Q: What does PBEsol give for As1 Cu4 Te3 (Fmm2)?
A: The ΔH_f is 0.02 eV/atom.

Q: What does an independent-particle absorption spectrum (r²SCAN+U, shifted to HSE06's gap) give for sodium trifluoromanganate (Fddd) (gap: HSE06, wavelength: 589, thickness: 500)?
A: The ν_d is 74.4.

Q: What does PBEsol give for Bi1 Cs1 Hf2 O6 (Pmc21)?
A: The ΔH_f is -2.65 eV/atom.

Q: What does r²SCAN+U give for Mo1 O4 P1 (Pnma)?
A: The crystallographic density D_x is 4.39 g/cc and the formation energy with respect to competing phases is 5 meV/atom.

Q: What does r²SCAN+rVV10 give for Mg2 N2 Sr1 (P-3m1)?
A: The average volume per atom is 14.2 Å³/atom.

Q: What does r²SCAN+U give for Co1 F6 Fe1 (C2/m)?
A: The magnetization M is 0.00 μB per atom.

Task: estimate the r²SCAN result for double perovskite barium nickel tungstate.
Answer: magnetization M 0.00 μB per atom

Q: What does r²SCAN give for Li5O2F (P3m1)?
A: The average volume per atom is 8.7 Å³/atom.

Task: estimate the r²SCAN result for Ge1 Li2 Mg1 Pd2 (P3m1).
Answer: average volume per atom 14.8 Å³/atom

Q: What does r²SCAN give for Ca2 Cd1 Li1 (Fm-3m)?
A: The magnetization M is 0.00 μB per atom.

Q: What does r²SCAN give for ScNiSi2 (Cmcm)?
A: The magnetization M is 0.00 μB per atom.

Q: What does PBE give for Mn2 Os1 (Fd-3m)?
A: The bulk elastic modulus is 317 GPa.

Q: What does r²SCAN give for YCu3Ga4O12 (Im-3)?
A: The magnetization M is 0.00 μB per atom.

Task: estimate the r²SCAN result for Fe6 Mn6 Tm1 (Cm) (remark: 4f moments left out).
Answer: max. atomic moment 3.62 μB, magnetisation μ_0M 0.83 T and magnitude of the spin polarisation P at the Fermi energy 12 %

Q: What does HSE06 give for LiTlMoO4 (P63)?
A: The calculated band-gap energy is 4.92 eV.

Task: estimate the PBE result for Zr3Pd3Bi4 (I-43d).
Answer: ΔH_f -0.44 eV/atom

Q: What does r²SCAN give for F6 Sc1 Tl3 (P21/c)?
A: The magnetization M is 0.00 μB per atom.

Task: estimate the r²SCAN+U result for tavorite iron(III) sulfate fluoride (C2/c).
Answer: transport spin polarization for the optimal current direction 0.0 %, maximum altermagnetic splitting ΔE_max 0.00 eV, average altermagnetic spin splitting 0.000 eV and energy of the lowest non-altermagnetic order relative to the lowest altermagnetic order -5.1 meV per magnetic atom

Q: What does r²SCAN give for Bi1 Rb1 Sr1 (P-6m2)?
A: The average volume per atom is 52.1 Å³/atom.

Task: estimate the r²SCAN result for gallium monosulfide (Pnnm).
Answer: average volume per atom 22.8 Å³/atom
Experiment gives GaS (P63/mmc) a volume of 21.57 Å³/atom (diffraction).

Task: estimate the r²SCAN result for KNbF3 (Pm-3m).
Answer: crystallographic density D_x 3.78 g/cc, formation energy with respect to competing phases 372 meV/atom and cohesive energy 4.56 eV/atom

Task: estimate the r²SCAN+rVV10 result for Cu1 K1 Te2 Zn1 (I-4m2).
Answer: calculated band-gap energy 1.36 eV

Task: estimate the r²SCAN+rVV10 result for Bi2AlSe2BrCl4 (P-1).
Answer: average volume per atom 27.7 Å³/atom
In the lab, it shows a volume of 28.38 Å³/atom (293 K, diffraction).

Task: estimate the r²SCAN result for F3 Hg1 Sr1 (I4/mmm).
Answer: ΔH_f -3.06 eV/atom

Q: What does r²SCAN+rVV10 give for Ag3 Au5 S4 (P1)?
A: The ΔH_f is -0.08 eV/atom.

Q: What does PBEsol+DMFT at 600 K with a fixed double counting, paramagnetic give for Li1 Mn1 Te2 (I-42d) (double counting: fixed, kelvin: 600)?
A: The DMFT gap in the paramagnetic phase is 0.0 eV, the maximum persistent local magnetic moment along one axis in the paramagnetic state (DMFT) is 4.0 μB and the largest single-axis instantaneous local moment from dynamical mean-field theory is 4.08 μB.

Task: estimate the r²SCAN0 result for rubidium hexafluorotantalate(V) (Fm-3m).
Answer: average volume per atom 25.9 Å³/atom

Task: estimate the r²SCAN result for frankdicksonite (barium difluoride).
Answer: crystallographic density D_x 4.90 g/cc and cohesive energy 5.45 eV/atom
In the lab, it shows a density of 4.89 g/cm³ (printed as specific gravity) and a cohesive energy of 1533 kJ/mol (atomization energy of the solid, per formula unit).

Task: estimate the r²SCAN+rVV10 result for O2 Rb1 Sc1 (R-3m).
Answer: G-modulus 68 GPa and E 169 GPa

Task: estimate the r²SCAN result for In1 O7 Re1 Ti1 (R3).
Answer: magnetization M 0.00 μB per atom

Q: What does PBE linear response, mean field give for cubic double perovskite Sr2CrMoO6 (transition: Curie)?
A: The Curie temperature T_C in the mean-field approximation (linear-response method) is 595 K.

Task: estimate the r²SCAN result for 1T-Lu2CCl2.
Answer: ΔH_f -1.82 eV/atom